Simulation summary

formula & symmetry & system & theory & remark & result & experimental value \\
\hline
SrLa2MoO7 & P21/c & - & G0W0 from r²SCAN, before the exciton & - & calculated band gap by G0W0, before the exciton 4.34 eV & - \\
Co21Sn2B6 & Fm-3m & - & r2SCAN meta-GGA & - & volume 10 Å³/atom & - \\
Ag3Sn5Bi2 & Cmmm & - & r²SCAN+rVV10 & - & magnetic moment 0.0 μB/atom & - \\
ordered In0.5Ga0.5RuO3 & R32 & - & r2SCAN meta-GGA & - & density 7.30 g/cm³; cohesive energy 4.85 eV/atom & - \\
Sr2(C2O4)(O2) & Cmmm & - & a fit to the RPA's screening (on r²SCAN's bands) & - & inverse range of the screening 1.39 Å⁻¹ & - \\
Fe2Ru3Al & P4/mmm & - & r2SCAN meta-GGA & - & magnetic moment 0.0 μB/atom & - \\
V2O5 & P21/m & no spin & r²SCAN+U+rVV10 & - & density 3.35 g/cm³ & V2O5 (rhombic, Pmmn): density 3.357 g/cm³ (291 K) \\
BaHf5Sn3 & P4/mmm & - & r2SCAN meta-GGA & - & volume 25 Å³/atom & - \\
ReMnGe2 & P63/mmc & - & r2SCAN meta-GGA & - & volume 15 Å³/atom & - \\
Y3VPd12 & Im-3m & (100) slab & r2SCAN meta-GGA & - & surface energy 1.7 J/m2 & - \\
LiSiBO4 & I-4 & - & r2SCAN meta-GGA & - & volume 9 Å³/atom & volume 9.29 Å³/atom (diffraction) \\
Ti4VNi2Cu & P4/mmm & - & r2SCAN meta-GGA & - & formation energy -0.2 eV/atom & - \\
lithium metaaluminate & I-42d & - & r²SCANh & - & formation energy -3.0 eV/atom & LiAlO2 (phase not stated): formation enthalpy -1188.7 kJ/mol (298 K) \\
ordered Rb0.25K0.5Li0.25Ge0.5Si0.5 & Pnma & - & r2SCAN meta-GGA & - & volume 30 Å³/atom & - \\
Ti2RhCu2Ge2Si2 & P212121 & - & r2SCAN meta-GGA & - & density 6.80 g/cm³; energy above competing phases 166 meV/atom; cohesive energy 4.78 eV/atom; states at Fermi level 0.36 per eV per atom & - \\
HgNi4O5 & R-3m & - & r²SCAN+U & - & formation energy -1.1 eV/atom & - \\
Fe7Co3Al10 & P2/m & double counting: fixed, bands: r2scan, kelvin: 600 & r²SCAN+DMFT at 600 K with a fixed double counting, paramagnetic & - & paramagnet's gap by DMFT 0.0 eV; paramagnet's largest lasting local moment along one axis by DMFT 0.45 μB; largest instantaneous local moment along one axis by DMFT 1.64 μB & - \\
Nb4Tc2O15 & P-1 & - & r2SCAN meta-GGA & - & volume 12 Å³/atom & - \\
K5Ag6TbCu2F32 & P2 & start: r²SCAN & derived from DFT (r²SCAN) & 4f levels left out & band gap of the r2SCAN run from which G0W0 starts 1.86 eV & - \\
SFWO & P21/c & - & r²SCAN+U & - & formation energy -2.7 eV/atom & - \\
SrGeO2 & P1 & - & r2SCAN meta-GGA & - & volume 17 Å³/atom & - \\
LuCo & Pm-3m & - & r2SCAN meta-GGA & - & volume 18 Å³/atom & - \\
RbLi(NO3)2 & Pc & - & HSE06 hybrid DFT & - & calculated band gap 5.3 eV & - \\
copper monoselenide & P4/nmm & spin-unpolarized & r²SCAN+rVV10 & - & volume 19 Å³/atom & CuSe (P63/mmc): volume 19.31 Å³/atom (diffraction) \\
BaCo4F12 & C2/m & - & r²SCAN+U & - & volume 15 Å³/atom & - \\
NiPd6Sb & Fm-3m & - & r2SCAN meta-GGA & - & largest atomic moment 1.28 μB; magnetisation 0.00 T; size of the spin polarisation at Fermi level 0.00 %; lead of parallel spins over the best other order -6 meV per magnetic atom & - \\
Al3PS6 & P31m & - & r²SCAN+rVV10 & - & magnetic moment 0.0 μB/atom & - \\
Mn2RuAl2Ge & P4/mmm & (001) slab & r2SCAN meta-GGA & - & surface energy 1.1 J/m2 & - \\
Ba2CuTe3 & C2/m & - & r2SCAN meta-GGA & - & formation energy -1.3 eV/atom & - \\
Li2VMo3N6 & P6322 & - & r2SCAN meta-GGA & - & formation energy -0.9 eV/atom & - \\
2H-aluminium phosphide & - & - & r²SCAN+rVV10 & - & calculated band gap 2.2 eV & AlP (F-43m): band gap 2.45 eV (300 K, indirect absorption edge) \\
Ag5S3 & C2 & - & r²SCAN+rVV10 & - & density 6.66 g/cm³; energy above competing phases 19 meV/atom; cohesive energy 3.22 eV/atom; states at Fermi level 0.06 per eV per atom & - \\